MoReS4 [C2/m], ultrathin sheet, number of layers: 1 by GGA-PBE → DOS near E_F (about ±0.2 eV) 0.511 states/eV per atom
alpha-tin monoxide [P4/nmm], ultrathin sheet, number of layers: 1 by DFT-LDA → E_form -1.40 eV per atom
monoclinic KO3Cl [P21/m] by SevenNet-l3i5 (machine-learned potential) → E_form -0.75 eV per atom; vs measured: formation enthalpy = -397.7 kJ/mol (298.15 K, National Bureau of Standards evaluation of thermochemical measurements)
GeGa2Te4 [R3m], ultrathin sheet, N = 2 layers by rVV10 → mean NN distance 2.833 angstrom, height difference Δz between the highest and lowest atoms 24.04 angstrom, average interlayer distance d 13.57 angstrom
IrCuAl4 [I422], (100) surface, 6.0 Å thick by GGA-PBE (remark: doubtful: it includes the strain energy of another functional's geometry) → E_surf 1.63 J m⁻²
YSc2AlN4 [Pmm2] by r²SCAN → atomic volume 11.6 Å³ per atom
BaLaAl2Si2 [P6/mmm], neutral silicon monovacancy (V(Si)), 36-atom cell, chemical potentials of the pure elements by PW91 (remark: doubtful: it includes the strain energy of another functional's geometry) → defect formation enthalpy ΔH_f 0.27 eV
ruthenium, neutral ruthenium interstitial (Ru(i)), 36-atom cell, chemical potentials of the pure elements by GGA-PBEsol → defect formation enthalpy ΔH_f 10.38 eV
C3Si [R3m] by SevenNet-l3i5 (machine-learned potential) → atomic volume 8.0 Å³ per atom
InGa3AlP4As [Cm] by GFN1-xTB (tight binding) → arithmetic mean of the Voigt and Reuss shear moduli 35.28 GPa, Young's modulus (Voigt–Reuss–Hill average) 90.48 GPa, highest Γ-point phonon frequency of the simulation cell 406.3 cm^-1, Poisson's ratio (Hill) 0.282, empirical-model Hv 5.327 GPa, longitudinal acoustic velocity (polycrystalline average) 5.393 km s⁻¹
TiWO5 [Pmn21] by r2SCAN+SOC → DOS near E_F (about ±0.4 eV) 0.001 states/eV per atom
NiAg3 [P4/mmm] by EAM (force field) → atomic volume 15.9 Å³ per atom
NbVC [P3m1], (11-20) surface, 6.0 Å film by WC (remark: doubtful: it includes the strain energy of another functional's geometry) → E_surf 3.53 J m⁻²
Cd3SeS2 [Imm2] by r2SCANh (remark: doubtful: it includes the strain energy of another functional's geometry) → mixing energy relative to CdSe and CdS in the F-43m structure 3.149 meV atom⁻¹
TaNbAsP [Imm2], substitutional tin impurity at the arsenic site (Sn(As)), 20% Sn-doped by PBE+SOC → DOS near E_F (about ±0.4 eV) 0.313 states/eV per atom
magnesium oxide by rSCAN (remark: doubtful: it includes the strain energy of another functional's geometry) → E_form -3.06 eV per atom; vs measured: formation enthalpy = -601.7 kJ/mol (298 K, Kubaschewski thermochemical tables)
Sr3CrN3 [P63/m], substitutional indium impurity at the chromium site (In(Cr)), on 1 of 4 sublattice sites by GGA-PBE → DOS near E_F (about ±0.4 eV) 0.203 states/eV per atom, spin polarisation of the electronic states near the Fermi level 12.59 %, M_tot per cell 0.963 μB, highest spin magnetic moment among all atomic sites 0.059 μB
GaAl2N3 [Cm] by HSE06@PBE → theoretical largest gap near E_F 4.470 eV, theoretical energy gap between occupied and unoccupied states 4.470 eV; vs measured: GaAl2N3 (alloy, P63mc): band gap = 4.87 eV (film, optical transmittance and reflectance)
LiIn [Pm-3m], neutral Li-on-In antisite, 32-atom cell by DFT-LDA → DOS near E_F (about ±0.4 eV) 0.312 states/eV per atom
MgZn4O5 [I-4] by GGA-PBEsol → conduction-band effective mass 0.19 m_0
CoNiSi4, (100)-oriented film, ~8 Å thick ({110} of the parent cubic lattice) by DFT-LDA → DOS near E_F (about ±0.2 eV) 0.406 states/eV per atom
Sc2InGa3N6 [Pm], substitutional tin impurity at the gallium site (Sn(Ga)) (site 3 of 3), on 1 of 6 sublattice sites by GGA-PBEsol → lattice parameter a 5.433 angstrom, lattice parameter b 3.142 angstrom, unit-cell parameter c 7.682 angstrom, average distance from the impurity site to the 6 nearest atoms 2.220 angstrom, relative change in volume per atom 3.432 %
ZrAgZnC2 [I-4m2], (100) surface, 8.1 Å thick by GGA-PBE → work function 4.15 eV
LiNbO3-type lithium tantalate by r²SCAN → atomic volume 10.5 Å³ per atom; vs measured: volume = 10.57 Å³/atom (293 K, diffraction)
TiVSi4 [F222] by GGA-PBEsol → E_form -0.61 eV per atom
TaW3 [Fm-3m] by DFT-LDA → atomic volume 15.7 Å³ per atom
Hf2TaTiSi8 [Pm] by GGA-PBEsol → crystal density 7.445 g/cc, mean NN distance 2.525 angstrom, lattice parameter a 7.184 angstrom, lattice parameter b 3.603 angstrom, unit-cell parameter c 7.212 angstrom, conventional-cell β 104.4 °
SiGe2 [C2221] by GFN1-xTB (tight binding) → ΔE_mix vs. P43212 Ge and P43212 Si -43.76 meV atom⁻¹
hcp silver, (11-20) surface, 8.8 Å thick by DFT-LDA → work function 4.56 eV; vs measured: Ag (fcc, Fm-3m): work function = 4.3 eV
Cd4Se3S [P-43m], substitutional gallium impurity at the cadmium site (Ga(Cd)), on 1 of 16 sublattice sites by PET-OMat-S (machine-learned potential) → substitution energy 0.37 eV
hexagonal tantalum disilicide, (0001) surface, 11.0 Å thick by GGA-PBEsol (remark: doubtful: it includes the strain energy of another functional's geometry) → E_surf 2.68 J m⁻²
barium monosilicide, (100)-oriented film, around 8 angstroms thick, outermost barium swapped out for calcium by GGA-PBEsol → work function 3.56 eV